First-principles data

At the PBEsol level, the In$_{5}$N$_{2}$P$_{3}$(11$\bar{2}$0) surface (space group R3m, No. 160) (5.8 Å film) shows an electron affinity χ of 4.54 eV.
According to revTPSS, the ordered CdS$_{0.5}$Se$_{0.5}$(11$\bar{2}$0) surface (space group P3m1, No. 156) (8.6 Å film) has an electron affinity χ of 4.19 eV.
According to PBEsol, a neutral Pb-site vacancy (VPb) in a sheet of Sn$_{3}$PbO$_{4}$ (32-atom cell) (remark: doubtful) has an electron affinity χ of 4.36 eV.
At the LAK level, the ordered In$_{0.2}$Ga$_{0.4}$Al$_{0.4}$As(010) surface (space group Cm, No. 8) (8.2 Å film) shows an electron affinity χ of 3.83 eV.
At the LDA level, a (111) slab of vacancy-ordered double perovskite rubidium hexachlorotellurate(IV) (space group Fm$\bar{3}$m, No. 225) (12.2 Å film) shows an electron affinity χ of 3.83 eV.
According to PBE+D3(BJ), a 2D form of antimonyl bromide (SbOBr) (space group P4/nmm, No. 129) (2 layers) has an electron affinity χ of 5.01 eV.
At the PBE+D3(BJ) level, a 2D form of ordered WS$_{1.5}$Se$_{0.5}$ (space group P2$_{1}$/m, No. 11) (2 layers) shows an electron affinity χ of 4.13 eV.
At the r2SCAN level, the (001) surface of MgO (space group Fm-3m) (4.2 Å film) shows an electron affinity χ of 1.60 eV. As measured, MgO (Fm-3m) has an electron affinity of 1 eV.
At the PBEsol level, the alpha-germanium(II) telluride(11$\bar{2}$0) surface (space group R3m, No. 160) (4.2 Å film) shows an electron affinity χ of 4.09 eV. In the lab, GeTe (R3m) shows an electron affinity of 4.2 eV (2e+20 carriers per cm³, from Al-Al2O3-GeTe junction, tunnelling).
At the AM05 level, the (010) surface of InGaS3 (space group Cc) (10.0 Å film) shows an electron affinity χ of 4.82 eV.
At the PBE level, a 2D form of ScSbSeSTe (remark: doubtful) shows an electron affinity χ of 4.68 eV.
At the LDA level, a (010) slab of calcium zirconium sulfide (CaZrS$_{3}$) (space group Pnma, No. 62) (7.4 Å film) shows an electron affinity χ of 4.39 eV.
At the LDA level, a 2D form of germanium carbide (GeC) (space group P6$_{3}$/mmc, No. 194) (2 layers) shows an electron affinity χ of 4.07 eV.
At the PBEsol level, the BPC$_{2}$(110) surface (space group P222$_{1}$, No. 17) (11.4 Å film) shows an electron affinity χ of 4.68 eV.
According to LDA, a neutral Li-site vacancy (VLi) in a sheet of anhydrous lithium hydroxide (LiOH) (24-atom cell) has an electron affinity χ of 5.30 eV.
According to LDA, the ordered Rb$_{0.5}$Na$_{0.5}$F(110) surface (space group P4/mmm, No. 123) (7.9 Å film) has an electron affinity χ of 1.24 eV.
At the PBE level, a 2D form of Sb$_{2}$Se$_{2}$Te shows an electron affinity χ of 4.80 eV.
According to LDA, the ordered Sn$_{0.5}$Ge$_{0.5}$(001) surface (space group Pmma, No. 51) (12.3 Å film, hydrogen-capped) has an electron affinity χ of 4.41 eV.
At the r2SCAN level, the (11-20) surface of GaAl3O6 (space group R-3) (9.7 Å film) shows an electron affinity χ of 3.92 eV.
According to LDA, the CaHfNP(11$\bar{2}$0) surface (space group R3m, No. 160) (7.0 Å film) has an electron affinity χ of 3.01 eV.
According to HSE06@PBE, the (11-20) surface of ferroelectric LiNbO3 (space group R3c) (10.3 Å film) has an electron affinity χ of 3.09 eV. Experimentally, LiNbO3 (R3c) has an electron affinity of 1.5 eV.
According to PBE+D3, the hexagonal indium mononitride(10$\bar{1}$0) surface (12.3 Å film) has an electron affinity χ of 4.79 eV. Experimentally, InN (P63mc) has an electron affinity of 5.8 eV.
According to HSE06, the In$_{3}$P$_{2}$Sb(100) surface (space group I$\bar{4}$m2, No. 119) (6.5 Å film) has an electron affinity χ of 4.38 eV.
According to PBE, the antiferrodistortive strontium titanium trioxide(100) surface (11.1 Å film) has an electron affinity χ of 3.69 eV. Measurements on SrTiO3 (perovskite, Pm-3m) find an electron affinity of 4.1 eV (single crystal).
According to HSE06@PBE, the ordered Si$_{0.5}$Ge$_{0.5}$(100) surface (space group Pmna, No. 53) (4.0 Å film, hydrogen-capped) has an electron affinity χ of 2.73 eV.
At the RPBE level, the ordered Mg$_{0.75}$Zn$_{0.25}$S(110) surface (space group P4/mmm, No. 123) (12.7 Å film) shows an electron affinity χ of 3.33 eV.
According to PBE0@PBE, a 2D form of r-boron nitride (5 layers) (remark: doubtful) has an electron affinity χ of 0.53 eV. When BN (cubic, F-43m) is measured, the electron affinity is -0.3 eV.
According to PBE, the corundum-type diindium trioxide(0001) surface (space group R$\bar{3}$c, No. 167) (4.9 Å film) has an electron affinity χ of 4.48 eV. In experiments on In2O3 (Ia-3), the electron affinity is 4.5 eV.
At the RPBE level, the ordered Sc$_{0.6}$In$_{0.2}$Al$_{0.2}$N(110) surface (space group I4mm, No. 107) (6.6 Å film) shows an electron affinity χ of 2.25 eV.
At the PBE+D3(BJ) level, a 2D form of SrSbSe$_{2}$F (space group P4/nmm, No. 129) (1 layer) shows an electron affinity χ of 4.76 eV.
At the PBEsol level, the AgHf$_{2}$N$_{3}$(11$\bar{2}$0) surface (space group R$\bar{3}$m, No. 166) (8.2 Å film) shows an electron affinity χ of 3.26 eV.
According to HSE06@PBE, the CdZn$_{2}$Se$_{3}$(10$\bar{1}$0) surface (space group P6$_{3}$mc, No. 186) (10.6 Å film) has an electron affinity χ of 3.90 eV.